## CsO (No. 71), uniaxial [001] strain of +3%
PET-OMat-S (machine-learned potential) results
atomic volume: 28.0 Å³ per atom
experiment: unstrained CsO (Immm): volume 26.11 Å³/atom (diffraction)

## Ba2TiO4 (No. 139), lattice fixed to that of Sr2TiO4
PBEsol results
remark: without LO-TO splitting
highest-frequency Γ mode without LO–TO splitting: 618 cm-1

## In2Ga2SSe3 (No. 156), uniaxial [11-20] strain of -1%
PBE+D3(BJ) results
remark: without LO-TO splitting
highest-frequency Γ mode without LO–TO splitting: 294 cm-1

## La3YO6 (No. 6), -1% (001) biaxial strain
PBEsol results
energy difference ΔE with respect to the unstrained lattice: 1.254 meV/atom
average in-plane normal stress (+ tensile, − compressive): -1.196 GPa

## MnPSe3, free-standing 2D crystal
PBE results
remark: not the ground state
calculated Eg: 0.00 eV

## In5AlN6 (No. 146)
PET-OMAD-S (machine-learned potential) results
atomic volume: 14.5 Å³ per atom

## Nb2Mo2CO3 (No. 156)
PET-MAD-S 1.6 (machine-learned potential) results
remark: without LO-TO splitting
highest-frequency Γ mode without LO–TO splitting: 689 cm-1

## ZnHgSeTe (No. 25), +3% (001) biaxial strain
PBE results
atomic volume: 30.6 Å³ per atom

## Sr2Mn2O5 (No. 123), spin-restricted
PBEsol results
lattice parameter a: 5.219 Å
lattice parameter c: 3.814 Å
mass density: 5.837 g/cm3
⟨dNN⟩: 2.005 Å

## LiPbN (No. 131)
PBEsol results
lowest Γ-point phonon frequency excluding acoustic modes (imaginary reported as negative): -86.58 cm-1

## FeSi-type RhSn, uniaxial [110] strain of +1%
PBEsol results
remark: doubtful
electronic DOS in a window of about ±0.2 eV centered on the Fermi energy: 0.252 states/eV per atom

## KRbAu2 (Fm-3m), -0.8% biaxial strain in the (001) plane
PBEsol+D3 results
energy difference ΔE with respect to the unstrained lattice: 0.324 meV/atom
average in-plane normal stress (+ tensile, − compressive): -0.203 GPa

## B1 LiCl
PBE+D3 results
atomic volume: 16.4 Å³ per atom
experiment: volume 17.00 Å³/atom (diffraction)

## SnPtS4 (No. 164)
MACE-MPA-0+D3(BJ) (machine-learned potential) results
K0: 48 GPa

## ordered Al0.5Ga0.5As (No. 115), -0.8% (001) biaxial strain
PBEsol results
remark: doubtful
static dielectric constant ε0: 13.6

## MgSnTa2O8 (No. 38), -1% (010) biaxial strain
r2SCAN results
effective mass of electrons: 1.03 m0

## ordered Sn0.1Si0.4Ge0.5 (No. 82), uniaxial [001] strain of -1.6%
PBEsol results
remark: doubtful: the gap is so narrow that the bands may be inverted
hole effective mass mh* harmonically averaged over directions: 0.124 m0

## InSc3O6 (Pm), at 8 GPa
GW (G₀W₀@PBEsol) results
calculated Eg: 4.36 eV

## PbZnSe2 (P3m1)
LDA results
remark: doubtful: it includes the strain energy of another functional's geometry
formation energy: -0.40 eV atom⁻¹

## Ba3SrSi8 (Cmmm)
PW91 results
electronic DOS in a window of about ±0.4 eV centered on the Fermi energy: 0.528 states/eV per atom

## orthorhombic SiS2 (Ibam)
GW (G₀W₀@LDA) results
calculated direct gap Eg,dir: 4.694 eV

## fcc Mo
PBEsol results
electronic DOS in a window of about ±0.2 eV centered on the Fermi energy: 1.221 states/eV per atom
mean magnitude of the group velocity on the Fermi surface: 5.572 10⁵ m/s

## L12 Ni3Pt (No. 221)
EAM (force field) results
isotropic shear modulus μ (Hill approximation): 70.13 GPa
VRH Young's modulus: 189.4 GPa
elastic modulus C11: 263.0 GPa
elastic modulus C12: 185.1 GPa
elastic modulus C44: 103.9 GPa
Poisson's ratio (Voigt–Reuss–Hill average): 0.350

## VO2 (No. 139), +1% (100) biaxial strain, out-of-plane dimension fixed
r2SCAN results
electronic DOS in a window of about ±0.4 eV centered on the Fermi energy: 0.322 states/eV per atom
spin polarisation of the electronic states near the Fermi level: 98.31 %
maximum local spin moment: 1.055 Bohr magnetons
energy difference ΔE with respect to the unstrained lattice: 2.444 meV/atom
average in-plane normal stress (+ tensile, − compressive): 1.894 GPa

## hexagonal BaVSe3 (P63/mmc)
PBE results
magnetic moment: 0.17 μB/atom

## MgCdSiGeO6 (No. 146), +1.5% (0001) biaxial strain
PBE results
remark: doubtful
hole effective mass mh* harmonically averaged over directions: 2.412 m0

## Li2MnCoAs2 (No. 115), +2.4% (001) biaxial strain, out-of-plane dimension fixed
PBEsol results
remark: doubtful
electronic DOS in a window of about ±0.2 eV centered on the Fermi energy: 0.580 states/eV per atom
spin polarisation of the electronic states near the Fermi level: 1.22 %
maximum local spin moment: 2.527 Bohr magnetons

## AlPb2NbO6 (No. 25), lattice fixed to that of ScPb2NbO6
PBE results
hole effective mass mh* harmonically averaged over directions: 0.757 m0

## Si (No. 206)
SCC-DFTB (tight binding) results
isotropic shear modulus μ (Hill approximation): 59.26 GPa
VRH Young's modulus: 148.6 GPa
E − E(diamond structure): 202.6 meV/atom
Poisson's ratio (Voigt–Reuss–Hill average): 0.254
empirical-model Hv: 8.948 GPa
longitudinal acoustic velocity (polycrystalline average): 8.446 km s⁻¹
experiment: Si (Fd-3m): Young's modulus 170 GPa (single crystal, bulk value), longitudinal speed of sound 8430 m/s; Si (cubic, Fd-3m): Poisson's ratio 0.28; Si (diamond, Fd-3m): Knoop hardness 1150 kgf/mm² (300 K); Si (phase not stated): shear modulus 66.5 GPa (isotropic average)

## NbWV2O8 (P2/m), +2% uniaxial strain along [100]
PBE results
lattice parameter a: 4.842 Å
unit cell dimension b: 2.927 Å
lattice parameter c: 9.379 Å
mass density: 6.331 g/cm3
⟨dNN⟩: 1.975 Å
minimum first-shell coordination distance d_min of V: 1.959 Å

## Mg4TiSiO8 (No. 216)
PBEsol results
calculated Eg: 4.69 eV

## ZrSn3C4 (P-43m), +1.5% uniaxial strain along [001]
PBEsol results
atomic volume: 16.1 Å³ per atom